Ga5P3As2 [#8], under an applied pressure of 2 GPa / GGA-PBEsol / d_max from P to its first coordination shell 2.351 Å / relative volume change -2.379 %
V2Au [C2/m], -2.4% uniaxial strain along [001] / r²SCAN / d_max from Au to its first coordination shell 3.215 Å / mean ε_trans 0.982 %
PbCd5Te6 [#146] / LDA / average volume per atom 35 Å^3/atom
Sr2Mn4PbGe3 [Amm2] / r²SCAN (remark: doubtful: it relaxed to a cell whose proportions differ from the given one's by over 8%; without LO-TO splitting) / maximum zone-center phonon frequency (no LO-TO splitting) 224 cm⁻¹
Ta2NbSi [#40] / optB88-vdW / average volume per atom 17 Å^3/atom
MoNb6In [#200] / GGA-PBEsol (remark: doubtful) / N(E) within ~0.2 eV of E_F 0.737 states/eV per atom
Mg2Sc2Au4B [I4/mmm] / HSE / formation energy per atom -0.4 eV/atom
Co8SnGe [#12] / r²SCAN / average volume per atom 13 Å^3/atom
SrMg2AsBi [#156] / B3PW91 / calculated direct band gap 1.497 eV
AgSnGaF6 [#149] / PET-MAD-S 1.6 (machine-learned potential) / average volume per atom 15 Å^3/atom
MoAuAl [I4mm] / HSE / N(E) within ~0.2 eV of E_F 0.375 states/eV per atom / mean Fermi velocity ⟨v_F⟩ 5.020 10⁵ m/s
In5Al2As5P2 [#160] / GGA-PBEsol (remark: doubtful: the gap is so narrow that the bands may be inverted) / electron effective mass 0.03 mₑ
LiCu2VSe4 [P-42m] / BLYP / electron effective mass 3.02 mₑ
zirconium monotelluride [#129], (001) in-plane biaxial strain of -1.2% / optB88-vdW / average volume per atom 26 Å^3/atom [experiment: unstrained ZrTe (P-6m2): volume 23.68 Å³/atom (diffraction)]
Si3C [#115], (001) in-plane biaxial strain of +1.6% / GGA-PBEsol / cell parameter a 3.463 Å / c lattice constant 4.948 Å / calculated density 2.694 g/cm3 / average nearest-neighbor distance 2.067 Å / shortest Si–neighbor distance in the first coordination shell 1.996 Å / d_max from Si to its first coordination shell 2.279 Å
Al5As3Sb2 [#44] / PET-MAD-S 1.6 (machine-learned potential) / bulk modulus 60 GPa
GaAs [P42/mnm], +1.2% biaxial strain in the (001) plane / LDA / strain energy per atom 2.745 meV atom⁻¹ / mean in-plane stress σ_∥ (positive = tensile) 1.541 GPa
LiYAuIn [#216] / PET-OMat-S (machine-learned potential) / longitudinal wave speed c_L in a polycrystal 3.862 km/s / polycrystalline transverse sound velocity 2.164 km/s / Debye characteristic temperature from elastic data 263.2 K
Cs2Li3At5 [#12] / r²SCAN / min. optical phonon freq. at Γ (imag. as negative) 20.47 cm⁻¹
Ni2CuAl [I4/mmm], -0.5% biaxial strain in the (001) plane / r²SCAN / average volume per atom 11 Å^3/atom
ZrTiN2 [#187] / OFR2 / formation energy per atom -1.9 eV/atom
Ba2TiPtO6 [#225], with the lattice vectors of Ba2ZrPtO6 / r²SCAN / calculated direct band gap 1.038 eV
CsAgPo [P4/nmm], +1% biaxial strain in the (001) plane / r2SCAN+SOC / strain energy per atom 0.583 meV atom⁻¹ / mean in-plane stress σ_∥ (positive = tensile) 0.256 GPa
Ba4In2AlGaO10 [#44] / r²SCAN / bulk modulus 112 GPa
LaLuCo2Si2 [#74] / HSE (remark: doubtful) / calculated electronic band gap 0.3 eV
Hf3VCN2 [#107] / HSEsol / calculated electronic band gap 0.0 eV
BeCuF4 [#14] / MVS / maximum local spin moment 0.800 Bohr magnetons
Bi3AlSe6 [#160] / r2SCAN+D3(BJ) / calculated density 6.943 g/cm3 / average nearest-neighbor distance 2.788 Å / cell parameter a 4.002 Å / c lattice constant 58.34 Å / average Al-site bond length (6 nearest neighbors) 2.684 Å
LaRh2Si2C [#139] / MACE-MPA-0 (machine-learned potential) (remark: without LO-TO splitting) / maximum zone-center phonon frequency (no LO-TO splitting) 923 cm⁻¹
CsRb2Ir3Te6 [#8] / r²SCAN / formation energy per atom -0.6 eV/atom
FeIrRh3 [#8] / PET-OMat-S (machine-learned potential) (remark: not the ground state) / bulk modulus 216 GPa
Pd7PtIn4 [#2] / HSE / calculated electronic band gap 0.0 eV